Simulation summary

According to rSCAN, Cs$_2$SbTe$_4$Y [P2/m] (remark: doubtful: it includes the strain energy of another functional's geometry) has a ΔH$_f$ of -1.11 eV per atom.
At the PET-OMat-S (machine-learned potential) level, CoAlGe [P4/nmm] (+2% biaxial strain in the (110) plane) shows an E$_{strain}$ of 8.788 meV atom⁻¹ and an avg. in-plane stress (+ = tension) of 4.735 GPa.
According to HSE06, CGaLa$_2$Ni [P4/mmm] (remark: doubtful: a missing or small moment may come from starting with too little spin, or none) has a DOS within ~0.2 eV of E$_F$ of 0.641 states/eV per atom.
According to HSE06, FrRb3I4 [Cmmm] (on the lattice of FrK3I4) has a calculated smallest valence-to-conduction band gap at the same k-point of 4.869 eV.
At the PBEsol level, Al$_2$Ga$_3$N$_5$ [Imm2] shows a Hill-averaged shear modulus G$_H$ of 110.9 GPa, a Young's modulus E in the Hill approximation of 279.3 GPa, a polycrystalline Poisson's ratio ν (Hill average) of 0.260, an empirical Vickers hardness estimate of 16.74 GPa and a longitudinal wave velocity of the polycrystalline aggregate of 8.242 km/s.
According to PBEsol, ZnAl2O4 [Cmcm] has a static dielectric constant of 16.1. In the lab, ZnAl2O4 (spinel, Fd-3m) shows a static permittivity of 8.5 (ceramic, at microwave frequency).
According to r2SCAN, VNbP2 [Pmc21] has a DOS within ~0.2 eV of E$_F$ of 0.486 states/eV per atom.
At the r2SCAN level, Ca$_3$Se$_2$Te [P$\bar{3}$m1] shows a calculated energy band gap of 1.94 eV.
According to HSE06, Mg3SnTe4 [P4/mmm] has a bulk modulus B of 48 GPa.
According to LDA, Al$_5$As$_2$P$_3$ [I$\bar{4}$m2] has a calculated smallest valence-to-conduction band gap at the same k-point of 1.470 eV.
According to HISS, Ba$_2$BrPb$_2$SbSe$_2$ [I4/mmm] (remark: doubtful: the cell and its end members may not have kept one structure) has a Ba$_4$SbSe$_2$Br–Pb$_4$SbSe$_2$Br mixing energy (I4/mmm endmembers as reference) of 16.39 meV atom⁻¹.
According to PBEsol, Ta3CrMo2 [P4/mmm] has a bulk modulus B of 242 GPa.
At the r2SCAN+rVV10 level, Co$_3$Nb [Fmmm] shows a total magnetic moment per atom of 0.74 μB/atom. Measurements on Co3Nb (C15, Fd-3m) find a saturation moment per atom of 0.128 μB.
According to PBEsol, Al$_2$InN$_3$ [Imm2] (+3.6% biaxial strain parallel to (001), zero out-of-plane strain) has an E$_{strain}$ of 34.53 meV atom⁻¹ and an avg. in-plane stress (+ = tension) of 12.15 GPa.
At the r2SCAN level, Ag2ZnSe4 [I41/a] shows a ΔH$_f$ of -0.08 eV per atom.
According to HSE06, CeCuAl₃ [Fmm2] has a DOS within ~0.4 eV of E$_F$ of 0.236 states/eV per atom, a near-E$_F$ spin polarization of -1.00 % and a max. atomic spin moment m$_s$ of 0.986 Bohr magnetons. Measurements on CeCuAl3 (I4mm) find an ordered moment of 0.28 μB (for Ce, the largest in an amplitude-modulated structure, below 2.7 K, by neutron diffraction, on a single crystal).